DFT results

Formula & Symmetry & Case & Functional & Remark & Result & experiment \\
\hline
Sc$_{2}$RuFeO$_{6}$ & R3 & - & r²SCAN & - & volumetric mass density 5.164 g/cc; average nearest-neighbor distance 2.015 Å; a-axis lattice constant 5.208 Å; c lattice constant 14.08 Å; average distance from the Sc site to its 6 nearest neighbors 2.124 Å & - \\
KAgI2 & P-3m1 & - & LDA & - & mean atomic volume 32.1 Å³ per atom & - \\
GaAl$_{3}$As$_{4}$ & Amm2 & -1.5% uniaxial strain along [100] & r2SCAN+D3(BJ)-ATM & - & static ε$_{r}$ 10.8 & - \\
BaTiIr6Si4 & P6/mmm & - & GGA-PBEsol & - & mean atomic volume 16.3 Å³ per atom & - \\
ZnSc$_{2}$O$_{4}$ & Fd-3m & - & rigid-ion Morse (force field) & - & arithmetic mean of the Voigt and Reuss shear moduli 75.79 GPa; E$_{VRH}$ 197.6 GPa; second-order elastic constant C$_{11}$ 251.8 GPa; second-order elastic constant C$_{12}$ 125.4 GPa; second-order elastic constant C$_{44}$ 85.57 GPa; ν (Hill average) 0.303 & - \\
Hg$_{2}$SnF$_{6}$ & P-31m & - & r²SCAN & - & second-order elastic constant C$_{13}$ 54.82 GPa; second-order elastic constant C$_{33}$ 42.28 GPa; second-order elastic constant C$_{44}$ 18.33 GPa; ν (Hill average) 0.394; speed of sound (longitudinal, polycrystalline) 3.094 km/s; S-wave velocity of the polycrystalline material 1.294 km/s & - \\
InAlPAs & Pmm2 & -3% biaxial strain in the (001) plane & PBE0@PBE & - & computed smallest direct gap 2.335 eV & - \\
Li$_{2}$PbTiO$_{4}$ & I-4m2 & at 6 GPa & GGA-PBE & - & mean atomic volume 12.1 Å³ per atom & - \\
α-Ga2O3 & R-3c & - & revPBE & doubtful: it includes the strain energy of another functional's geometry & ΔE (vs. C2/m phase) 34.67 meV/atom & - \\
TaSi3C2Ge2 & Pm & +0.8% uniaxial strain along [100] & GGA-PBE & - & computed E$_{g}$ 0.00 eV & - \\
VPtS$_{2}$Se$_{2}$ & P-3m1 & - & LDA & - & computed E$_{g}$ 0.00 eV & - \\
wurtzite AlSb & P6$_{3}$mc & - & GGA-PBE & - & Θ$_{D}$ (elastic) 280.2 K & AlSb (zincblende, F-43m): Debye temperature 292 K (300 K) \\
CoCuAl$_{2}$ & P4/mmm & - & PET-OMat-S (machine-learned potential) & - & formation enthalpy -0.41 eV/atom & - \\
GaAlO$_{3}$ & Cm & +0.5% biaxial strain in the (001) plane & GGA-PBE & - & longest O–neighbour distance in the first coordination sphere 2.119 Å; ε$_{⊥}$ (normal to the (001) plane) -0.266 % & - \\
anatase-type ZrO$_{2}$ & - & -2.25% uniaxial strain along [001], other dimensions held & GGA-PBEsol & - & lowest zone-center optical phonon frequency (negative if imaginary) 125.3 1/cm; ε$_{∞}$ (isotropic average) 4.485; static refractive index n(0) averaged over directions 2.118; extraordinary minus ordinary refractive index -0.052 & unstrained ZrO2 (baddeleyite, P21/c): size of the birefringence 0.07 (greatest minus least index); unstrained ZrO2 (phase not stated): electronic permittivity 4.8 (from refractive index squared), refractive index 2.19 \\
TaNbO5 & Pmn21 & +1.5% uniaxial strain along [001] & PET-MAD-S 1.6 (machine-learned potential) & - & mean atomic volume 14.0 Å³ per atom & - \\
Ba2AuGaO4 & P4/mmm & - & GGA-PBE & - & electronic DOS in a window of about ±0.2 eV centered on the Fermi energy 0.148 states/eV per atom & - \\
Mo2Si & I4/mcm & - & GGA-PBEsol & - & mean atomic volume 14.3 Å³ per atom & - \\
La$_{2}$AlNiO$_{6}$ & P4/mmm & -1% biaxial strain in the (001) plane & r²SCAN & - & magnetic moment 0.05 μ_B/atom & - \\
AlCu & P4/mmm & - & r²SCAN & - & electronic DOS in a window of about ±0.2 eV centered on the Fermi energy 0.274 states/eV per atom; mean Fermi velocity ⟨v$_{F}$⟩ 9.227 10⁵ m/s & - \\
La$_{4}$O$_{3}$S$_{3}$ & P2/m & - & MACE-MPA-0 (machine-learned potential) & without LO-TO splitting & ω$_{max}$(Γ) 377 1/cm & - \\
AgCrS2 & R3m & - & GGA-PBE & - & largest on-site spin moment 2.718 μ_B & ordered moment 2.66 μB (for Cr, 1.5 K, neutron powder diffraction) \\
NbCd & Pmma & -0.5% biaxial strain in the (001) plane & r²SCAN & - & a-axis lattice constant 4.830 Å; b 2.870 Å; c lattice constant 5.467 Å; volumetric mass density 8.997 g/cc; average nearest-neighbor distance 2.804 Å; minimum distance from Cd to its nearest neighbors 2.851 Å & - \\
In$_{2}$GaSb$_{3}$N$_{6}$ & Cm & - & GGA-PBE & - & electron band mass 0.93 m0 & - \\